Simulation summary

Pt3Se2Te4 [Cm, No. 8]
functional: SevenNet-l3i5 (machine-learned potential)
Hill shear modulus: 11.23 GPa
Young's modulus E in the Hill approximation: 28.54 GPa
Poisson's ratio (Hill): 0.271
vL (polycrystal): 2.007 km s⁻¹
shear sound speed (polycrystalline): 1.125 km s⁻¹
θD^el: 125.7 K

MgZn3O4 [Pm-3m]
functional: rigid-ion Morse (force field)
Hill shear modulus: 110.0 GPa
Young's modulus E in the Hill approximation: 275.2 GPa
mixing enthalpy with respect to Fm-3m MgO and Fm-3m ZnO: 2.578 meV/atom
Poisson's ratio (Hill): 0.251
vL (polycrystal): 7.168 km s⁻¹
shear sound speed (polycrystalline): 4.134 km s⁻¹

N2ScY [C2/m, No. 12]
functional: PBEsol
Hill shear modulus: 137.4 GPa
Young's modulus E in the Hill approximation: 330.1 GPa

ordered Ba0.75Sr0.25Si2 [R32, No. 155]
functional: r²SCAN+rVV10
Hill shear modulus: 39.33 GPa
Young's modulus E in the Hill approximation: 96.89 GPa
highest zone-center phonon frequency of the computed cell: 381.5 cm^-1
mixing enthalpy with respect to P4332 BaSi2 and P4332 SrSi2: 1.256 meV/atom
Poisson's ratio (Hill): 0.232
vL (polycrystal): 5.267 km s⁻¹

CsRbCl2 [P4/mmm]
functional: PET-OMat-S (machine-learned potential)
Hill shear modulus: 6.74 GPa
Young's modulus E in the Hill approximation: 17.30 GPa
elastic stiffness c11: 21.85 GPa
elastic stiffness c12: 12.72 GPa
elastic stiffness c13: 5.50 GPa
elastic stiffness c33: 29.02 GPa

As7Fe3NiSb [Pm, No. 6]
functional: PET-OMat-S (machine-learned potential)
Hill shear modulus: 74.54 GPa
Young's modulus E in the Hill approximation: 185.6 GPa
highest zone-center phonon frequency of the computed cell: 325.7 cm^-1
mixing enthalpy with respect to P2/m Fe3NiSb8 and P2/m Fe3NiAs8: 28.63 meV/atom
Poisson's ratio (Hill): 0.245
vL (polycrystal): 5.439 km s⁻¹

Pt2S2Se4Sn [C2, No. 5]
functional: PET-MAD-S 1.6+D3(BJ) (machine-learned potential)
Hill shear modulus: 22.44 GPa
Young's modulus E in the Hill approximation: 57.02 GPa
Poisson's ratio (Hill): 0.270

FeMnNi [I4mm, No. 107]
functional: MEAM (force field)
Hill shear modulus: 53.99 GPa
Young's modulus E in the Hill approximation: 145.7 GPa
elastic stiffness c11: 264.0 GPa
elastic stiffness c12: 83.80 GPa
elastic stiffness c13: 136.6 GPa
elastic stiffness c33: 211.1 GPa
measured: FeMnNi (alloy, Fm-3m): shear modulus = 76.1 GPa (293 K)

Y2PN [P4/mmm]
functional: LDA
Hill shear modulus: 86.70 GPa
Young's modulus E in the Hill approximation: 209.5 GPa
mixing enthalpy with respect to Fm-3m YN and Fm-3m YP: 343.8 meV/atom
Poisson's ratio (Hill): 0.208
vL (polycrystal): 6.750 km s⁻¹
shear sound speed (polycrystalline): 4.098 km s⁻¹

MnCo3 [Pmmm]
functional: PET-OMat-S (machine-learned potential)
Hill shear modulus: 117.5 GPa
Young's modulus E in the Hill approximation: 255.7 GPa
Poisson's ratio (Hill): 0.088
vL (polycrystal): 5.397 km s⁻¹
shear sound speed (polycrystalline): 3.628 km s⁻¹
θD^el: 534.0 K

NaCl-type barium sulfide
functional: PBE
Hill shear modulus: 24.47 GPa
Young's modulus E in the Hill approximation: 61.47 GPa
elastic stiffness c11: 90.23 GPa
elastic stiffness c12: 17.80 GPa
elastic stiffness c44: 18.74 GPa
Poisson's ratio (Hill): 0.256

FeCoB [Ima2]
functional: PET-OMat-S (machine-learned potential)
Hill shear modulus: 122.2 GPa
Young's modulus E in the Hill approximation: 313.9 GPa
Poisson's ratio (Hill): 0.284
vL (polycrystal): 7.195 km s⁻¹
shear sound speed (polycrystalline): 3.949 km s⁻¹
θD^el: 633.1 K

ordered NiSi0.5Ge0.5 [Pmc21, No. 26]
functional: PET-OMat-S (machine-learned potential)
Hill shear modulus: 56.85 GPa
Young's modulus E in the Hill approximation: 151.2 GPa
highest zone-center phonon frequency of the computed cell: 363.5 cm^-1
mixing enthalpy with respect to Pnma NiGe and Pnma NiSi: 23.36 meV/atom
Poisson's ratio (Hill): 0.329
vL (polycrystal): 5.639 km s⁻¹

ClK2Na2P [Pmn21, No. 31]
functional: PBEsol
Hill shear modulus: 7.66 GPa
Young's modulus E in the Hill approximation: 19.76 GPa
Poisson's ratio (Hill): 0.290
vL (polycrystal): 3.716 km s⁻¹
shear sound speed (polycrystalline): 2.022 km s⁻¹
θD^el: 220.8 K

Fe2Co3Ni3 [P4mm]
functional: SevenNet-0 (machine-learned potential)
Hill shear modulus: 44.06 GPa
Young's modulus E in the Hill approximation: 120.6 GPa
elastic stiffness c11: 185.2 GPa
elastic stiffness c12: 142.2 GPa
elastic stiffness c13: 137.3 GPa
elastic stiffness c33: 174.7 GPa

Ni3PbS2Sn [R-3m, No. 166]
functional: SevenNet-0 (machine-learned potential)
Hill shear modulus: 20.80 GPa
Young's modulus E in the Hill approximation: 55.44 GPa
elastic stiffness c11: 91.93 GPa
elastic stiffness c12: 48.22 GPa
elastic stiffness c13: 43.33 GPa
elastic stiffness c33: 59.71 GPa